Calculated properties

When tetragonal C24H20BRb (I-42m, tetragonal) is calculated with r2SCAN+rVV10, the volume is 10.5 Å³ per atom. As measured, C24H20BRb (I-42m) has a volume of 10.89 Å³/atom (153 K, diffraction).